Computed values

Compound  Space group  System  Method  Remark  Work function Φ [eV]  measured
2H-NbS2  P63/mmc  sheet, 5 layers  PBE+D3(BJ)  -  6.11  -
Mn2NiSi  I-4m2  (100) slab, 5.4 Å film  PBEsol  -  4.59  -
CuInAl  -  thin (110)-oriented layer, about 9 Å thick, with Tl for the outermost In  PBE  -  4.19  -
L12 TaCo3  Pm-3m  (111) surface, 6.2 Å film  PBEsol  -  5.06  -
Ru3Ir  Imm2  (100) slab, 8.1 Å film  PBE  -  4.61  -
NiCu2Al3  -  thin (10-10)-oriented layer, about 7 Å thick ({211} on the underlying cubic axes)  PBEsol  -  4.40  -
Ti2CN  R-3m  (10-10) slab, 3.5 Å film  PBEsol  -  3.27  -
L10 NiCu  P4/mmm  (110) slab, 14.0 Å film  PBEsol  -  5.01  -
CuSnO2  P4mm  ultrathin sheet, 2 layers  PBE+U  doubtful  4.86  -
WMo2Si6  C222  (001) slab, 6.6 Å film  SCAN  -  4.27  -
PdCu5  C2/m  (100) surface, 19.0 Å film  PBE  -  4.75  -
Mg2HgZnO4  Amm2  (010) surface, 8.0 Å film  r2SCAN  doubtful: the cells may differ in a second way, such as a distortion that only some of them made, so their differences needn't come from the stated change  5.41  -
RuCoSi2  -  thin (100)-oriented layer, about 9 Å thick, with Pt for the outermost Ru  LDA  doubtful  5.11  -
NiAg2Cu2Al5  Cm  (010) surface, 6.1 Å film  PBE  -  4.53  -
Ti3MoN2  Imm2  (100) slab, 8.3 Å film  LDA  -  3.83  -
RuIr2  P-3m1  (0001) slab, 20.1 Å film  PBE  -  5.27  -
Ga5NP3As  Imm2  (100) slab, 5.6 Å film  LDA  -  5.17  -
MoPt2-type VPt2  Immm  (001) surface, 16.8 Å film  r2SCAN  -  5.25  -
rock-salt YAs  Fm-3m  (001) surface, 23.0 Å film  r2SCAN  -  4.04  -
Y2Sc2Si3  P-6m2  (11-20) slab, 9.4 Å film  PBE  -  3.25  -
MgNi4S6  R-3  (0001) slab, 10.7 Å film  PBEsol  -  5.11  -
CoC2N2S2  C2/m  sheet, 2 layers  PBE  -  4.70  -
AlBAs2  C2/m  (110) slab, 7.0 Å film  PBE  -  4.74  -
RuNiGeSi  P21  (100) surface, 9.4 Å film  r2SCAN  -  4.31  -
Ta2NiS5  Cmcm  ultrathin sheet, 1 layer  r2SCAN  -  5.57  -
orthorhombic Cu2GeSe3  Imm2  (100) slab, 8.0 Å film  PBE+D3(BJ)  -  5.01  -
Ag  Fm-3m  (001) surface, 4.0 Å film  PBE  -  4.27  work function 4.64 eV (fcc, single crystal, (001) face)
NbSe2  P6_3/mmc  ultrathin sheet, 4 layers  PBE+D3(BJ)  -  5.57  NbSe2 (P63/mmc): work function 5.9 eV
NiAs-type TiAs  -  (11-20) slab, 7.2 Å film  LDA  -  4.44  -
FePd  R-3m  (11-20) surface, 6.8 Å film  PBE  -  4.42  -
PdSeS  P2_1/c  (001) slab, 5.7 Å film  PBEsol  -  4.86  -
BaPd2SbBi  Pmm2  (010) slab, 7.3 Å film  r2SCAN  -  3.73  -